monoclinic Nb3 S4 Se4 W1 in Cm; PBE+D3(BJ); formation energy from the elements -0.93 eV/atom
hexagonal Al1 Cu1 in P-6m2; DFT-PBEsol; formation energy from the elements -0.13 eV/atom [measured: Al1 Cu1 (C2/m): formation enthalpy = -9.5 kcal/mol (298 K)]
Mo1 Se2 Ta1 Te2, two-dimensional crystal; PBEsol+SOC (remark: doubtful: it includes the strain energy of another functional's geometry); formation energy from the elements -0.50 eV/atom
MoP in P63/mmc; DFT-PBEsol; formation energy from the elements -0.74 eV/atom
orthorhombic Ge1 O4 Sn1 in Pmmm; DFT (LDA) (remark: doubtful: it includes the strain energy of another functional's geometry); formation energy from the elements -1.95 eV/atom
Cd3HgS4 in Pm; PBE+D3(BJ) (remark: doubtful: it includes the strain energy of another functional's geometry); formation energy from the elements -0.55 eV/atom
orthorhombic GeS in Pnma; DFT (r2SCAN) (remark: doubtful: it includes the strain energy of another functional's geometry); formation energy from the elements -0.27 eV/atom [measured: formation enthalpy = -69 kJ/mol (298 K)]
monoclinic Al2 Ga1 In5 P3 Sb5 in Pm; SevenNet-l3i5 (machine-learned potential); formation energy from the elements -0.18 eV/atom
cubic Pb1 Zn3 in Pm-3m; DFT-PBE; formation energy from the elements 0.20 eV/atom
orthorhombic As1 O4 P1 in Pnma, two-dimensional crystal, 1 layer; PBE+D3(BJ); formation energy from the elements -1.62 eV/atom
romarchite (SnO); PBE+D3(BJ); formation energy from the elements -1.31 eV/atom [measured: formation enthalpy = -67.7 kcal/mol (291 K)]
cubic Ge1 Ni4 O8 Si1 in F-43m; PW91 (remark: doubtful: it includes the strain energy of another functional's geometry); formation energy from the elements -1.31 eV/atom
ZrS2 in P63/mmc, sheet, 1 layer; PET-OMat-S (machine-learned potential) (remark: doubtful: it includes the strain energy of another functional's geometry); formation energy from the elements -1.38 eV/atom
fluorite-type CoSi2 in Fm-3m; DFT (r2SCAN); formation energy from the elements -0.41 eV/atom [measured: formation enthalpy = -103 kJ/mol, or -0.357 eV/atom]
monoclinic Au2 In1 Sb1 in P21/m; PET-MAD-S 1.6 (machine-learned potential); formation energy from the elements -0.09 eV/atom
rhombohedral LaGaO3 in R-3c; DFT (r2SCAN) (remark: doubtful: it includes the strain energy of another functional's geometry); formation energy from the elements -3.01 eV/atom
rhombohedral Al1 La1 Se3 in R3c; SevenNet-0 (machine-learned potential); formation energy from the elements -1.29 eV/atom
tetragonal Na1 W7 in P-4m2; PBE+rVV10L (remark: doubtful: it includes the strain energy of another functional's geometry); formation energy from the elements 0.65 eV/atom
hexagonal TaSi2; vdW-DF-cx (remark: doubtful: it includes the strain energy of another functional's geometry); formation energy from the elements -0.52 eV/atom [measured: formation enthalpy = -27.9 kcal/mol (298 K)]
B2 ScRu in Pm-3m; optB86b-vdW (remark: doubtful: it includes the strain energy of another functional's geometry); formation energy from the elements -0.54 eV/atom [measured: formation enthalpy = -89 kJ/mol (give or take 0.023, by direct synthesis calorimetry)]
InAlSe3 in R3c; DFT (r2SCAN) (remark: doubtful: it includes the strain energy of another functional's geometry); formation energy from the elements -0.76 eV/atom
AlGa2B3N3P3 in P31m; revPBE; formation energy from the elements -0.42 eV/atom
Hf2ZrS6 in C2/m; RPBE (remark: doubtful: it includes the strain energy of another functional's geometry); formation energy from the elements -1.57 eV/atom
Ge2Si in Imma; DFT (LDA) (remark: doubtful: it includes the strain energy of another functional's geometry); formation energy from the elements 0.02 eV/atom
ReSTe in R3m, sheet, 1 layer; PBE+D3(BJ); formation energy from the elements 0.03 eV/atom
triclinic Al2 As1 Ga4 P5 in P1; DFT (r2SCAN); formation energy from the elements -0.57 eV/atom
wurtzite MgSe; PBEsol+D3 (remark: doubtful: it includes the strain energy of another functional's geometry); formation energy from the elements -1.22 eV/atom [measured: MgSe (phase not stated): formation enthalpy = -65.2 kcal/mol (298 K)]
YScAlInN4 in Pmm2; DFT-PBEsol; formation energy from the elements -1.18 eV/atom
monoclinic Bi3 Br4 S4 Sb1 in Pm; PBE+D4 (remark: doubtful: it includes the strain energy of another functional's geometry); formation energy from the elements -0.73 eV/atom
ZrNb2CN2 in Immm; DFT (r2SCAN); formation energy from the elements -1.27 eV/atom
orthorhombic Ga2 Se1 Te3 Tl2 in Cmcm; DFT (LDA) (remark: doubtful: it includes the strain energy of another functional's geometry); formation energy from the elements -0.31 eV/atom
trigonal Ag1 As1 Cl1 In1 in P3m1; MACE-MPA-0 (machine-learned potential); formation energy from the elements -0.38 eV/atom